We ran rev-vdW-DF2 on Mg3Ni2In2 [R-3m] and found that its calculated band gap Eg is 0.00 eV. When a nanosheet of HfTiS₂Se₂ [#12] (2 layers) is calculated with SCAN+rVV10, the calculated band gap Eg is 0.29 eV. We ran rev-vdW-DF2 on Sr₂PoS [#123] and found that its calculated band gap Eg is 2.08 eV. When Ti3CuAl2 [P2/m] is calculated with DFT-HSE06, the calculated band gap Eg is 0.00 eV. We ran HSE12s on the (110) surface of HfZr3VN5 [I4mm] (4.5 Å film) (remark: not the ground state) and found that its calculated band gap Eg is 0.00 eV. We ran rVV10 on Sb2Se3S [Cm] and found that its calculated band gap Eg is 0.66 eV. When wurtzite-stannite Cu₂HgGeS₄ [#31] is calculated with DFT-HSE06, the calculated band gap Eg is 1.24 eV. As measured, it has a band gap of 1.6 eV (high-temperature orthorhombic). We ran SOGGA on the (11-20) surface of IrCo2Pt [R-3m] (4.0 Å film) and found that its calculated band gap Eg is 0.00 eV. When the SnTe₂(0001) surface [#164] (17.1 Å film) is calculated with DFT-PBEsol, the calculated band gap Eg is 0.00 eV. When PtPdZn₄ [#12] is calculated with optB86b-vdW, the calculated band gap Eg is 0.00 eV. When the Cs₂AgFeCl₆ double perovskite(110) surface (14.3 Å film) is calculated with HSEsol (remark: not the ground state), the calculated band gap Eg is 2.02 eV. Experimentally, bulk Cs2AgFeCl6 (cubic double perovskite, Fm-3m) has a band gap of 1.6 eV (UV-Vis diffuse reflectance). When Ta₅W₄Cu [#123] is calculated with DFT-HSE06, the calculated band gap Eg is 0.00 eV. When Pb₃SnSe₄ [#123] is calculated with HISS, the calculated band gap Eg is 0.32 eV. We ran DFT-HSE06 on a sheet of In2SiS3 [P-1] (3 layers) (remark: doubtful: the k-points may have missed a band edge, or a crossing of bands) and found that its calculated band gap Eg is 2.39 eV. We ran MS-B86bl on AgAlSe₂ [#33] and found that its calculated band gap Eg is 1.77 eV. Measurements on AgAlSe2 (I-42d) find a band gap of 2.7 eV (powder, diffuse reflectance). We ran HSEsol on the (101) surface of MgSc4Al5 [P4/mmm] (9.3 Å film) and found that its calculated band gap Eg is 0.00 eV. We ran r2SCAN0 on CaC₂ [#136] and found that its calculated band gap Eg is 4.17 eV. When the Ta₃Mo(100) surface [#12] (13.8 Å film) is calculated with r2SCAN+SOC, the calculated band gap Eg is 0.00 eV. When a (112̄0)-cut slab of Pd₂AsTe (about 8 Å thick, with Se for the outermost Te) is calculated with HSE12s, the calculated band gap Eg is 0.00 eV. We ran DFT-HSE06 on the (100) surface of Pb3CdS4 [Imm2] (6.1 Å film) and found that its calculated band gap Eg is 1.02 eV. When the Ru₂CoAl₂(001) surface [#139] (7.0 Å film) is calculated with DFT-HSE06, the calculated band gap Eg is 0.00 eV. We ran DFT-HSE06 on the Ba₂CaIn₂Sb₄(010) surface [#12] (5.1 Å film) and found that its calculated band gap Eg is 0.32 eV. We ran DFT-HSE06 on the LaYAgZn(110) surface [#216] (10.3 Å film) and found that its calculated band gap Eg is 0.00 eV. When a sheet of HfSSe [C2/m] (1 layer) is calculated with HISS, the calculated band gap Eg is 1.78 eV. We ran rVV10 on a nanosheet of Cr₂Te₂BrI [#25] (1 layer) and found that its calculated band gap Eg is 0.00 eV. When the Hf₆AlAs₂(101̄0) surface [#189] (18.8 Å film) is calculated with rev-vdW-DF2, the calculated band gap Eg is 0.00 eV. We ran DFT (LDA) on the Ag₃Sn(0001) surface [#194] (7.1 Å film) and found that its calculated band gap Eg is 0.00 eV. In the lab, bulk Ag3Sn (Pmmn) shows a band gap of 0 eV (a metal, no gap). When a nanosheet of ScTaS₄ [#10] (2 layers) is calculated with HSE06+D3, the calculated band gap Eg is 0.78 eV. When the MgPd₄Sn₂(0001) surface [#166] (21.7 Å film) is calculated with HISS, the calculated band gap Eg is 0.00 eV. When Hf8Sn [I4/mmm] is calculated with SCAN+rVV10, the calculated band gap Eg is 0.00 eV. When InAsF₆ [#148] is calculated with HISS+SOC, the calculated band gap Eg is 5.18 eV. When the MnFe₃Co(100) surface [#44] (6.0 Å film) is calculated with DFT (LDA) (remark: doubtful), the calculated band gap Eg is 0.00 eV.